DFT results

Within PET-OMat-S (machine-learned potential), L11 NiCu [R-3m] (-2% biaxial strain in the (0001) plane) is found to have a volume of 10.9 Å^3/atom. NbSnS2Se2 [Cm] was studied in DFT-LDA, where its calculated energy gap equals 0.00 eV. PdAg7 [Pmm2] was studied in r2SCAN meta-GGA, where its density of states N(E) averaged over approximately EF ± 0.2 eV equals 0.267 states/eV per atom. ZrTi2N2O [I4mm] (biaxially strained by +1.5% in the (100) plane, cell otherwise fixed) was studied in DFT (PBE), where its density of states N(E) averaged over approximately EF ± 0.2 eV equals 0.527 states/eV per atom. Within DFT (PBE), low kalsilite (KAlSiO4) (-2% biaxial strain parallel to (0001)) is found to have a volume of 14.4 Å^3/atom. Experimentally, unstrained KAlSiO4 (P63) has a volume of 14.32 Å³/atom (diffraction). Ca4P2O [I4/mmm] (+0.75% biaxial strain parallel to (110)) was studied in DFT (PBE), where its direction-averaged hole mass mh (harmonic mean) equals 0.538 m_0. Ge4SSe3 [Pm] (-3% biaxial strain in the (001) plane) was studied in PBE0, where its calculated energy gap equals 1.28 eV. Experiment gives GeS0.25Se0.75 (alloy, Pnma) a band gap of 1.27 eV (nanostructure, diffuse reflectance). Within DFT (PBE), MoSiC2 [P-4m2] is found to have a K0 of 205 GPa. A sheet of Hf2Zr2Se3S5 (+3% biaxial strain in its plane) was studied in DFT (PBE), where its calculated energy gap equals 1.11 eV. Within DFT (PBE), NaCa2Ta3O10 [P4/mmm] is found to have a heat of formation of -2.82 eV atom⁻¹. Within GLLB-SC, Ca3SiSe [Imma] (biaxially strained by -3% in the (001) plane, cell otherwise fixed) is found to have a calculated energy gap of 1.34 eV. InGaO3 [R-3] (-1% biaxial strain parallel to (0001)) was studied in DFT (PBE), where its ε⊥ (normal to the (0001) plane) equals 0.833 %. Within MACE-MPA-0 (machine-learned potential), RuCoAl2 [I4/mmm] is found to have a C44 of 128.7 GPa, a ν_VRH of 0.249, an isotropic aggregate VP of 7.100 km s⁻¹, a vt (polycrystal) of 4.104 km s⁻¹ and a Debye temperature ΘD from the average sound velocity of 582.1 K. ZrO2 [P42/nmc] (-1.5% biaxial strain in the (001) plane) was studied in GW (G₀W₀@PBEsol), where its calculated energy gap equals 5.79 eV. In the lab, unstrained ZrO2 (tetragonal, P42/nmc) shows a band gap of 5.8 eV. MgCu2-type ThRu2 (+1% biaxial strain parallel to (001)) was studied in CHGNet 0.3.0 (machine-learned potential), where its volume equals 18.8 Å^3/atom. Experiment gives unstrained ThRu2 (Fd-3m) a volume of 18.67 Å³/atom (diffraction). Within r2SCAN meta-GGA, TiCo2Al [P4/mmm] (-3% uniaxial strain along [001]) is found to have a volume of 12.1 Å^3/atom.